tetragonal AuAg in I4_1/amd | MACE-MPA-0 (machine-learned potential) | E_form: -0.05 eV per atom [expt.: Ag0.5Au0.5 (alloy, Fm-3m): formation enthalpy -0.95 kcal/mol (solid solution)]
orthorhombic Ga2GeO5 in Cmcm | optPBE-vdW (remark: doubtful: it includes the strain energy of another functional's geometry) | E_form: -1.86 eV per atom
cubic Ti2MoCr in Fm-3m | LAK (remark: not the ground state; doubtful: it includes the strain energy of another functional's geometry) | E_form: 0.00 eV per atom
tetragonal WAu6Sn in P4/mmm | LAK (remark: doubtful: it includes the strain energy of another functional's geometry) | E_form: 0.47 eV per atom
orthorhombic BaAg2SnTe4 in I222 | OFR2 | E_form: -0.58 eV per atom
orthorhombic MgZn6O7 in Imm2 | MACE-MPA-0 (machine-learned potential) | E_form: -1.74 eV per atom
tetragonal ZrTiAg in P4/nmm | r2SCAN | E_form: -0.07 eV per atom
fluorite-type PtAl2 in Fm-3m | TM | E_form: -0.72 eV per atom [expt.: formation enthalpy -252 kJ/mol (quoted from the de Boer and Pretorius compilations)]
rhombohedral RbK4AuBi2 in R-3m | PBEsol | E_form: -0.40 eV per atom
orthorhombic Mn2InGa2 in Cmmm | AM05 (remark: not the ground state; doubtful: it includes the strain energy of another functional's geometry) | E_form: 0.12 eV per atom
monoclinic Cu2CdSiSTe3 in Cm | r2SCAN | E_form: -0.31 eV per atom
rhombohedral Ca2RhPt3 in R-3m | PBEsol | E_form: -0.82 eV per atom
orthorhombic NbAu3 in Pmmn | r2SCAN-L (remark: doubtful: it includes the strain energy of another functional's geometry) | E_form: -0.01 eV per atom
rhombohedral ZrTiCSe in R3m | rMS-RPBEl | E_form: -1.13 eV per atom
trigonal TlSbTeO6 in P312 | r2SCAN | E_form: -1.23 eV per atom
V2CSi in Pmn21 | PBEsol | E_form: -0.41 eV per atom
tetragonal AuAlS2 in I-42d | r2SCAN | E_form: -0.73 eV per atom
orthorhombic ordered InAs0.25Sb0.75 in Pmm2 | r2SCAN | E_form: -0.27 eV per atom
trigonal Nb2W2VC5 in P3m1 | HSE06 (remark: doubtful: it includes the strain energy of another functional's geometry) | E_form: -0.17 eV per atom
IrNiCu in I4mm | HSE06 | E_form: 0.21 eV per atom
trigonal In2GaAlN4 in P3m1 | PBEsol | E_form: -0.46 eV per atom
cubic ScZrRh2 in Fm-3m | mBEEF | E_form: -1.00 eV per atom
stibnite Sb2S3 in Pnma | r2SCAN+D3(BJ) | E_form: -0.39 eV per atom [expt.: formation enthalpy -36 kcal/mol (298 K)]
tetragonal Mg2Hf2Pd in I4/mmm | optB88-vdW | E_form: -0.16 eV per atom